At the DFT-PBEsol level, HfGe₂TiO₈ [C2/m] (under biaxial strain of +1% in the (010) plane) shows a hole mass (harmonic mean over directions) of 1.848 m_e, an energy relative to the unstrained cell of 2.264 meV/atom and a mean in-plane stress, positive in tension of 3.733 GPa. At the GW (G₀W₀@PBE) level, InGaO3 [R-3] shows a computed band gap of 2.75 eV. Experimentally, InGaO3 (β-Ga2O3 type, C2/m) has a band gap of 3.3 eV (approximate). According to DFT-r2SCAN, cubic zirconium oxide [Fm-3m] has a computed band gap of 3.92 eV. In experiments on it, the band gap is 5.8 eV (cubic fluorite, indirect). According to PET-OMAD-S (machine-learned potential), hcp copper (under biaxial strain of +2% in the (0001) plane) has an energy relative to the unstrained cell of 7.723 meV/atom and a mean in-plane stress, positive in tension of 5.079 GPa. According to DFT-PBE, CdHgTe₂ [P-6m2] (pressure: 0.5 GPa) has a lattice constant a of 4.896 Å, a lattice constant c of 6.775 Å, a density of 6.707 g/cm³, a mean distance to the nearest neighbour of 2.827 Å, a shortest distance from Te to its first shell of neighbours of 2.827 Å and a longest distance from Te to its first shell of neighbours of 2.827 Å. At the DFT-r2SCAN level, Cs2Tl2Br3Cl3 [Fmm2] (-1.6% uniaxial strain along [010]) shows a volume of 37.0 Å³ per atom. According to DFT-r2SCAN, β-carborundum (+2.25% (110) biaxial strain, out-of-plane dimension fixed) has an energy relative to the unstrained cell of 18.80 meV/atom and a mean in-plane stress, positive in tension of 12.48 GPa. According to PET-MAD-S 1.6 (machine-learned potential), NiCu₂Al [F-43m] (pressure: 3 GPa) has a lowest optical phonon at the zone centre (negative if imaginary) of 183.8 cm⁻¹. At the DFT-PBEsol level, PtNi₃Si₄ [Pm] (under biaxial strain of +0.5% in the (001) plane) shows a longest distance from Ni to its first shell of neighbours of 2.751 Å and a strain normal to the (001) plane of -0.493 %. According to DFT-PBEsol, In₂F [P-3m1] has a density of 6.869 g/cm³, a mean distance to the nearest neighbour of 2.649 Å, a lattice constant a of 3.223 Å, a lattice constant c of 6.682 Å and a mean distance from the In site to its 3 nearest neighbours of 2.649 Å. According to MACE-MPA-0 (machine-learned potential), O2-type lithium cobaltate (under biaxial strain of -2.25% in the (0001) plane) has a volume of 8.3 Å³ per atom. Experiment gives unstrained LiCoO2 (R-3m) a volume of 8.04 Å³/atom (298 K, diffraction). At the DFT-PBEsol level, Mn3Ga [Pm] (+0.75% biaxial strain in the (001) plane) shows a lattice constant a of 4.988 Å, a lattice constant b of 4.123 Å, a lattice constant c of 5.240 Å, a density of 8.216 g/cm³, a mean distance to the nearest neighbour of 2.447 Å and a shortest distance from Mn to its first shell of neighbours of 2.401 Å. Experimentally, unstrained Mn3Ga (tetragonal, I4/mmm) has a density of 7184 kg/m³ (300 K, from X-ray cell). At the DFT (LDA) level, HgBa2CuO4 [P4/mmm] (+1.5% biaxial strain in the (001) plane) shows a density of states within about 0.2 eV of the Fermi level of 0.091 states/eV per atom, an energy relative to the unstrained cell of 4.394 meV/atom and a mean in-plane stress, positive in tension of 2.697 GPa. At the DFT-PBEsol level, an isolated sheet of VPd₅Br₂ shows a work function of 4.80 eV. According to DFT-PBEsol, YSc₄In₂N₇ [R3m] (-3% (11-20) biaxial strain, out-of-plane dimension fixed) (remark: doubtful) has an electron effective mass of 0.46 electron masses. At the DFT-PBEsol level, Cd₃Sn₂CuO₆ [P4mm] (remark: doubtful: it includes the strain energy of another functional's geometry) shows a formation energy of -0.82 eV per atom. According to MACE-MPA-0 (machine-learned potential), Al3P2As [P3m1] (-2.4% biaxial strain in the (0001) plane) has a volume of 20.8 Å³ per atom. According to DFT-PBEsol, Hg₄S₃Te [I-42m] (under biaxial strain of -1.2% in the (001) plane) has a volume of 27.4 Å³ per atom. According to DFT (LDA), Ti₃C₂Si MAX phase has a volume of 11.5 Å³ per atom. As measured, it has a volume of 12.06 Å³/atom (diffraction). According to DFT-PBE, Cd₂ZnSe₃ [I-4m2] (under biaxial strain of +2% in the (001) plane) has a volume of 28.0 Å³ per atom. According to DFT-PBEsol, SrV₂P₄O₁₄ [P-1] (+1.5% [010] uniaxial strain, lateral dimensions fixed) has a computed band gap of 0.00 eV. At the PBE+D3(BJ) level, P-gold monobromide (+1.6% (001) biaxial strain, out-of-plane dimension fixed) shows a mean distance to the nearest neighbour of 2.480 Å, a shortest distance from Au to its first shell of neighbours of 2.480 Å and a longest distance from Au to its first shell of neighbours of 2.480 Å. At the SevenNet-0 (machine-learned potential) level, ilmenite sodium bismuthate(V) [R-3] shows a volume of 15.1 Å³ per atom. Experiment gives it a volume of 14.30 Å³/atom (diffraction). According to PET-MAD-S 1.6 (machine-learned potential), Si5GeP8 [Cc] (remark: without LO-TO splitting) has a highest zone-center phonon of 526 cm⁻¹.